Simulation summary

| Formula | Symmetry | Theory | Remark | Result | lab value |
|---|---|---|---|---|---|
| TlI-type AgCl | Cmcm, orthorhombic | r2SCAN meta-GGA | - | atomic volume 20 A^3/atom | AgCl (Fm-3m): volume = 21.33 Å³/atom (diffraction) |
| Ba2InGa7 | P-4m2, tetragonal | r2SCAN meta-GGA | - | unscreened intraband plasma energy 4.07 eV; lowest bare plasma energy over all polarisations 2.66 eV; lowest plasmon energy 11.87 eV; solar energy absorption of an opaque layer 38 %; luminous transmittance T_lum for a 10 nm thin film 17 %; width of the energy range where the principal components of Re ε differ in sign 0.00 eV | - |
| Pb4AtBr7 | P3m1, trigonal | r2SCAN+rVV10 | - | energy spacing of the two uppermost valence bands 0.00 eV | - |
| double perovskite LiNd2OsO6 | - | HSE06 hybrid DFT | 4f levels left out | calculated band gap 2.4 eV | - |
| K2ThSeS2 | C2/m, monoclinic | HSE06 hybrid DFT | - | calculated band gap 3.7 eV | - |
| cubic ReO3 | Pm-3m | r2SCAN meta-GGA | - | optical reflectivity R at 450 nm 9 %; optical reflectivity R at 550 nm 58 %; optical reflectivity R at 633 nm 88 %; optical reflectivity R at 650 nm 89 % | - |
| Nd2Co3Ga9 | Cmcm | r2SCAN meta-GGA | - | Ga 4p electron count per atom (filled states) 2.1; band center ε_4p − EF of occupied Ga states -3.50 eV | - |
| Sr2LaNpO6 | P2_1/c, monoclinic | r2SCAN meta-GGA | - | energy above hull (E_hull) 20 meV atom⁻¹; cohesive energy per atom 6.28 eV/atom; calculated density 6.62 g/cc; formation enthalpy with spin-orbit coupling -3.408 eV/atom | - |
| Zn5Al3 | Cmmm, orthorhombic | r2SCAN meta-GGA | - | position of the reflectivity dip 580 nm; reflectance R(λ_dip) 72 % | - |
| Sc6IrZn3 | P21/m | r2SCAN meta-GGA | - | bulk resistivity times mean free path along the axis where the product is largest 45.9 ×10⁻¹⁶ Ω m²; transport spin polarization 10 % | - |
| MgCr2O6 | Amm2, orthorhombic | HSE06 hybrid DFT | - | max. abs. magnetic moment per Cr atom (within atomic spheres) 0.87 μB; max. abs. magnetic moment per O atom (within atomic spheres) 0.15 μB | - |
| SrAlCmO4 | I4mm, tetragonal | r2SCAN meta-GGA | - | ab-plane effective electron mass 0.88 mₑ; me* along c 1.3 mₑ | - |